crystal; symmetry; system; lab value; method; remark; result
ordered Hf0.5Zr0.5Sn0.5Si0.5O4; Pmm2, #25; (2+2) SL; -; DFT (r2SCAN); -; "ρ 6.280 g cm⁻³; mean distance to the closest neighbouring atom 1.836 Å; length of lattice vector a 6.711 Å; lattice parameter b 6.714 Å; lattice parameter c 6.390 Å; average distance d_avg from Hf to the 4 nearest atoms 2.118 Å"
Y2PtAuZn2; P4mm, #99; (1+1) SL; -; PET-OMAD-S (machine-learned potential); -; E_f -0.66 eV/atom
CsLuS2; R-3m, #166; -; -; DFT (PBEsol); -; electron effective mass m* 0.42 m_0
PdRuCo8; P2/m, #10; (1+1) SL; -; DFT (PBEsol); -; "average distance d_avg from Ru to the 12 nearest atoms 2.532 Å; average distance d_avg from Pd to the 12 nearest atoms 2.563 Å"
BiSbSe3; -; sheet, two layers, turned 180°, Se over a deeper Se; -; hybrid DFT (HSE06); -; theoretical band gap Eg 0.88 eV
body-centered cubic vanadium metal; -; -; a = 3.02 Å (cubic), density 6.1 g/cm³ (bcc); DFT (PBE); -; "length of lattice vector a 2.997 Å; ρ 6.285 g cm⁻³; mean distance to the closest neighbouring atom 2.595 Å; average distance d_avg from V to the 8 nearest atoms 2.595 Å"
molybdenum(IV) telluride; -; atomically thin sheet; -; MS2; doubtful: it includes the strain energy of another functional's geometry; E_f -0.31 eV/atom
WS2; -; sheet, two layers, parallel, S over W; -; PBE+D3(BJ); doubtful; electron affinity χ 3.88 eV
TaWSi2C4; I-4, #82; (1+1) SL; -; DFT (LDA); -; near-Fermi-level density of states (DOS, window half-width ≈ 0.4 eV) 0.550 states/eV per atom
metallic silver; Fm-3m, #225; -; volume 17.06 Å³/atom (diffraction); PW91; -; volume per atom 17.8 Å³ per atom
Al2PBr; Pmn2_1, #31; -; -; DFT (PBEsol); -; theoretical band gap Eg 1.25 eV
Mn6Zn2CN; P4/mmm, #123; -; -; DFT (PBE); -; volume per atom 11.1 Å³ per atom
HfTaN2; P-6m2; -; -; DFT (PBEsol); doubtful: it includes the strain energy of another functional's geometry; E_f -1.54 eV/atom
NiPd; P4/nmm, #129; (2+2) SL; -; DFT (PBEsol); -; "near-Fermi-level density of states (DOS, window half-width ≈ 0.4 eV) 1.423 states/eV per atom; near-EF spin polarization -49.93 %; maximum spin magnetic moment on a single atom 0.735 μB; orientationally averaged unscreened plasma frequency 5.996 eV; in-plane Drude plasma frequency 6.241 eV; bare c-axis plasma frequency ωp,c 5.473 eV"
Hf2CN; P4/nmm, #129; (4+4) SL; -; DFT (PBE); -; "ρ 13.12 g cm⁻³; mean distance to the closest neighbouring atom 2.266 Å; length of lattice vector a 3.244 Å; lattice parameter c 18.42 Å; average distance d_avg from N to the 6 nearest atoms 2.297 Å; average distance d_avg from C to the 6 nearest atoms 2.298 Å"
CoNiGeSi; Pm, #6; (1+1) SL; -; rSCAN; -; near-Fermi-level density of states (DOS, window half-width ≈ 0.4 eV) 0.382 states/eV per atom